Hf₂WSe₃Te₃ in #156
functional: rev-vdW-DF2
DOS within ~0.2 eV of EF: 0.272 states/eV per atom

RuVCoGa in #216
functional: MACE-MPA-0 (machine-learned potential)
frequency of the lowest Γ-point optical mode (negative values denote imaginary frequencies): 197.0 cm-1

Cu₄Zn₂SiGeO₄Te₄ in #38
functional: MACE-MPA-0 (machine-learned potential)
remark: doubtful: it relaxed to a cell whose proportions differ from the given one's by over 8%; without LO-TO splitting
highest Γ-point phonon frequency: 681 cm-1

RbKSnCl₆ in #82
functional: LDA
remark: doubtful: it includes the strain energy of another functional's geometry
formation energy per atom: -1.66 eV/atom

PbMg₂ZnSe₄ in #6
functional: r²SCAN
avg. NN distance at the Mg site (4 neighbors): 2.600 angstrom

Ag₂CoGeSe₄ in #31
functional: optB88-vdW
remark: not the ground state; doubtful: it includes the strain energy of another functional's geometry
formation energy per atom: -0.10 eV/atom

Hf₃SiO in #63
functional: PBEsol
volume per atom: 15.4 Å³ per atom

NbPt₃ in #221
functional: HSE06
DOS within ~0.2 eV of EF: 1.094 states/eV per atom
mean Fermi speed: 3.085 10⁵ m/s

Fe₃Co in #71
functional: r²SCAN
net spin moment: 2.47 μ_B/atom
lab value: Fe0.75Co0.25 (alloy, Im-3m): saturation moment per atom 2.45 μB (magnetization)

RbBeAs in #194, lattice parameters set to RbBeP values
functional: PET-OMAD-S (machine-learned potential)
GH: 36.20 GPa
Hill-averaged Young's modulus: 88.56 GPa
stiffness matrix element C11: 135.8 GPa
stiffness matrix element C12: 37.28 GPa
stiffness matrix element C13: 17.04 GPa
stiffness matrix element C33: 84.53 GPa

Ga₃AsSb₂ in #8
functional: BEEF-vdW
volume per atom: 23.3 Å³ per atom

ZrTi5Sn2O in Cm
functional: PBEsol
DOS within ~0.2 eV of EF: 0.960 states/eV per atom

NbMn₃Ga₂C₂ in #156, AFM, alternating (11-20) planes
functional: PBEsol
computed bandgap energy: 0.00 eV

Y₃Co₇Ni₂ in #166
functional: LDA
net spin moment: 0.49 μ_B/atom

GaAl5SbAs5 in Pmm2, +4.5% shear strain between [100] and [010]
functional: PBEsol
remark: doubtful
conduction-band effective mass: 0.19 m_e

WAu₅ in #65
functional: vdW-DF-cx
DOS within ~0.2 eV of EF: 0.828 states/eV per atom

WP2 in Cmc21, +3.6% shear strain between [100] and [001]
functional: vdW-DF-cx
DOS within ~0.2 eV of EF: 0.178 states/eV per atom

GaAl₂As₃ in #156, lattice parameters set to GaAl₂P₃ values
functional: HSE06@PBE
computed bandgap energy: 1.83 eV

Zr4MoN5 in R-3m
functional: r²SCAN
cell length a: 3.233 angstrom
unit-cell parameter c: 38.68 angstrom
density: 7.556 g/cm3
mean NN distance: 2.257 angstrom

Sb₂Ga₂S₅Se in #5
functional: HSE06
remark: doubtful
conduction-band effective mass: 0.67 m_e

MgZrO₃ in #99
functional: r2SCAN+rVV10
conduction-band effective mass: 0.45 m_e

CO2-III in Cmce, at 4 GPa
functional: rev-vdW-DF2
directionally averaged hole effective mass (harmonic mean): 2.257 m_e

BaRuN₃ in #26
functional: vdW-DF-cx
formation energy per atom: -0.53 eV/atom

Ca₂NCl in #166, strained +1.5% in shear between [1-100] and [11-20]
functional: PBEsol
total (electronic + ionic) dielectric constant: 13.4

Ti₄MoIr₃ in #139
functional: HSE06
formation energy per atom: -0.95 eV/atom

monoclinic Cu₂SiS₃ in #9, strained +3.6% in shear between [100] and [010]
functional: r²SCAN
conduction-band effective mass: 0.27 m_e

AuSi₄Sb₂ in #12, +2% biaxial strain parallel to (001)
functional: PET-OMAD-S (machine-learned potential)
E(ε) − E(0): 6.809 meV atom⁻¹
avg. in-plane stress (+ = tension): 2.464 GPa

HfScIr₂ in #123
functional: MACE-MPA-0 (machine-learned potential)
volume per atom: 17.3 Å³ per atom

Ir₆NiRu in #65
functional: PBEsol
remark: doubtful: the average over energy may be far from the value at the Fermi level itself, and can even change the other way
DOS within ~0.2 eV of EF: 1.108 states/eV per atom

Sc₄GaC₂Bi in #187
functional: PET-OMat-S (machine-learned potential)
stiffness matrix element C44: 46.56 GPa
Poisson's ratio νH in the Hill approximation: 0.227
speed of sound (longitudinal, polycrystalline): 5.462 km/s
polycrystalline transverse sound velocity: 3.247 km/s
Debye temperature ΘD from the average sound velocity: 406.4 K

C₂H₂N₂S in #62, at 2 gigapascals
functional: r2SCAN+D3(BJ)
cell length a: 9.678 angstrom
b: 5.754 angstrom
unit-cell parameter c: 6.135 angstrom
density: 1.674 g/cm3
mean NN distance: 1.190 angstrom
smallest first-neighbour distance of hydrogen: 1.018 angstrom

paramelaconite (Cu₄O₃), uniaxial ε_[100] = +1.5%, ε⊥ = 0
functional: PBEsol
net spin moment: 0.13 μ_B/atom